First-principles data

## InN$_{4}$Sc$_{2}$Y [P4mm], at p = 2.5 GPa
GW (G₀W₀@PBE) results
calculated band gap: 1.17 eV

## HfNbZrTiO8 [I-4], +3.6% biaxial strain in the (001) plane, other dimensions held
PBE results
remark: doubtful
density of states within about 0.4 eV of the Fermi level: 0.335 states/eV per atom
spin polarisation near the Fermi level: 32.35 %
energy relative to the unstrained cell: 41.40 meV/atom

## FeMn$_{2}$Ni [P4mm], +3% uniaxial deformation along [100]
SevenNet-l3i5 (machine-learned potential) results
volume: 10.9 Å³ per atom

## ordered Sr$_{0.5}$Ca$_{0.5}$Sb$_{2}$O$_{6}$ [P-31m]
HSE06@PBE results
calculated smallest direct gap: 4.845 eV

## As$_{2}$Co$_{2}$Sr [I4/mmm]
PET-OMat-S (machine-learned potential) results
volume: 18.3 Å³ per atom

## ordered Ga$_{0.25}$In$_{0.75}$N [Pm]
PBE results
lattice constant a: 5.658 Å
lattice constant b: 3.484 Å
lattice constant c: 6.066 Å
density: 6.531 g/cm³
mean distance to the nearest neighbour: 2.075 Å
β of the conventional cell: 90.07 °

## TiVC [R3m]
MACE-MPA-0 (machine-learned potential) results
elastic constant C44: 16.35 GPa
Poisson's ratio (Hill average): 0.409
longitudinal speed of sound in a polycrystal: 6.530 km/s
transverse speed of sound in a polycrystal: 2.566 km/s
elastic Debye temperature: 378.4 K

## C$_{2}$HfSi [R3m]
PBEsol results
formation energy: -0.06 eV per atom

## N$_{6}$Nb$_{5}$Ta [R32], at p = 3 GPa
PBE results
volume: 10.8 Å³ per atom

## Al$_{2}$As$_{5}$B$_{2}$Ga [Imm2], -1% uniaxial deformation along [100]
HSE06 results
calculated smallest direct gap: 1.189 eV

## ordered W$_{0.5}$Mo$_{0.5}$O$_{3}$ [Pmm2]
PET-OMat-S (machine-learned potential) results
volume: 14.3 Å³ per atom

## cubic perovskite BaMoO$_{3}$, at p = 6 GPa
PBE results
density of states within about 0.2 eV of the Fermi level: 0.383 states/eV per atom

## Pb4C3Ge [Amm2], -1% uniaxial strain along [001]
revPBE+D3(BJ) results
density of states within about 0.2 eV of the Fermi level: 0.164 states/eV per atom

## InGaO3 [I4/mcm]
PBEsol results
electron effective mass: 0.11 electron masses

## MgSnF4 [Pmn21]
GLLB-SC results
remark: doubtful
hole mass (harmonic mean over directions): 2.424 m_e

## α-tungsten carbide, biaxial ε$_{∥}$ = -3%, (0001) plane
PBE results
lowest optical phonon at the zone centre (negative if imaginary): 589.5 cm⁻¹

## TaZr3N4 [R-3m]
PET-OMat-S (machine-learned potential) results
volume: 11.8 Å³ per atom

## ordered SnS$_{1.5}$Se$_{0.5}$ [Cm], at p = 6 GPa
r2SCAN+D3(BJ) results
calculated band gap: 0.86 eV

## B1 zirconium carbide
r2SCAN results
density of states within about 0.2 eV of the Fermi level: 0.132 states/eV per atom

## SiO$_{2}$ (silica) [P6$_{2}$22]
r2SCAN results
remark: doubtful: it includes the strain energy of another functional's geometry
formation energy: -3.04 eV per atom
measured: SiO2 (α quartz, P3121): formation enthalpy -911 kJ/mol (298.15 K)

## HfV2O6 [C222], spins ferromagnetic
PBE results
lattice constant a: 5.646 Å
lattice constant b: 10.29 Å
lattice constant c: 6.414 Å
density: 3.355 g/cm³
mean distance to the nearest neighbour: 1.800 Å

## GaIn$_{2}$P$_{3}$ [I-4m2]
LDA results
volume: 23.0 Å³ per atom

## ordered Cd$_{0.75}$Zn$_{0.25}$S$_{0.75}$Se$_{0.25}$ [P3m1]
HSE06@PBE results
calculated smallest direct gap: 1.972 eV

## MoNbS$_{3}$Se [P3m1], at p = 6 GPa
r2SCAN+D3(BJ) results
calculated band gap: 0.00 eV

## H2SeO4 [P212121], +1% uniaxial strain along [010]
rev-vdW-DF2 results
electron effective mass: 0.64 electron masses

## ordered Cs$_{0.5}$Li$_{1.5}$S [P-3m1], biaxial ε$_{∥}$ = -2%, (0001) plane
PW91 results
electron effective mass: 0.44 electron masses

## Zn3Bi2S2Cl8 [C2/m]
PBEsol results
volume: 23.4 Å³ per atom

## α-silicon nitride
GFN1-xTB (tight binding) results
volume: 11.4 Å³ per atom
measured: volume 10.49 Å³/atom (diffraction)

## RbCuF3 [Pm-3m]
CHGNet 0.3.0 (machine-learned potential) results
volume: 14.1 Å³ per atom

## ZrTe$_{2}$ (zirconium ditelluride) [P-3m1], biaxial ε$_{∥}$ = +2%, (0001) plane
PBE+D3(BJ) results
volume: 29.0 Å³ per atom

## AgAuO [Cmme], +2.4% uniaxial strain along [100], other dimensions held
PBE0@PBE results
calculated band gap: 2.32 eV

## Ba2YNbO6 [Fm-3m], +0.5% biaxial strain in the (111) plane
PBE results
remark: without LO-TO splitting
highest zone-center phonon: 769 cm⁻¹
measured: unstrained Ba2YNbO6 (Fm-3m): highest zone-centre phonon 806 cm⁻¹ (powder, Raman)